DFT results

rev-vdW-DF2 run on ReAg2Cl6 [R-3], sheet, 1 layer finished: electron affinity = 5.73 eV
revPBE run on ZnZrO3 [R3c], (11-20) surface, 7.9 Å film finished: electron affinity = 2.52 eV
PBE run on AlScMgO4(11-20) surface [R3m, rhombohedral], 8.2-Å-thick slab finished: electron affinity = 2.05 eV
rev-vdW-DF2 run on rhombohedral BN, nanosheet, 3-layer (remark: doubtful) finished: electron affinity = 1.54 eV; vs observed: BN (cubic, F-43m): electron affinity -0.3 eV
PBE+D3(BJ) run on W3S5Te [Cm, monoclinic], nanosheet, 1-layer (remark: doubtful) finished: electron affinity = 3.27 eV
PBE run on Al2GaAs3(100) surface [Imm2, orthorhombic], 8.1-Å-thick slab finished: electron affinity = 4.09 eV
PBEsol run on In2SeS, neutral missing sulfur atom in a sheet, 36-site supercell (remark: doubtful) finished: electron affinity = 4.82 eV
RPBE run on ZnHg4Se5(11-20) surface [R3m, rhombohedral], 6.4-Å-thick slab finished: electron affinity = 3.77 eV
HSE06@PBE run on diamond cubic Si(111) surface, H-terminated 6.3 Å slab finished: electron affinity = 3.20 eV
PBE+D3 run on GaInO3(0001) surface [R-3, rhombohedral], 14.1-Å-thick slab finished: electron affinity = 4.53 eV
r2SCAN+D3(BJ) run on SnPbI6 [R3, rhombohedral], nanosheet, 2-layer finished: electron affinity = 5.32 eV
PBEsol run on β-Ga2O3(100) surface, 17.9-Å-thick slab finished: electron affinity = 4.86 eV; vs observed: electron affinity 4 eV (single crystal, (100) face, photoemission spectroscopy)
r2SCAN+rVV10 run on MgZn2Te3 [P3m1], (11-20) surface, 4.4 Å film finished: electron affinity = 2.81 eV
rev-vdW-DF2 run on H4SnN2F2 [C2/m], sheet, 1 layer finished: electron affinity = 2.77 eV
r2SCAN+rVV10 run on Y2Bi2Se3Te3 [Cm], sheet, 2 layers (remark: doubtful) finished: electron affinity = 3.62 eV
PBEsol run on SnMgO3(001) surface [C2/m, monoclinic], 12.0-Å-thick slab finished: electron affinity = 5.03 eV
WC run on In2CTe(11-20) surface [R3m, rhombohedral], 3.9-Å-thick slab finished: electron affinity = 3.83 eV
PBE0@PBE run on InAlN2 [P3m1], (11-20) surface, 6.6 Å film finished: electron affinity = 3.70 eV
HSE06@PBE run on Al4GaAs5(100) surface [Imm2, orthorhombic], 4.0-Å-thick slab finished: electron affinity = 3.45 eV
r2SCAN+rVV10 run on Ga2SeS [R3m, rhombohedral], nanosheet, 2-layer (remark: doubtful) finished: electron affinity = 3.68 eV
LDA run on AgGaTe2 [I-42d], (110) surface, 11.1 Å film finished: electron affinity = 4.24 eV
PBEsol run on orthorhombic MgSiN2(010) surface [Pna2_1, orthorhombic], 9.7-Å-thick slab finished: electron affinity = 2.60 eV
PBE+D3(BJ) run on gamma-GaSe [R3m], sheet, 2 layers finished: electron affinity = 3.99 eV; vs observed: GaSe (phase not stated): electron affinity 3.35 eV
PBE+D4 run on BiSb5Te9 [Cm, monoclinic], nanosheet, 1-layer finished: electron affinity = 4.29 eV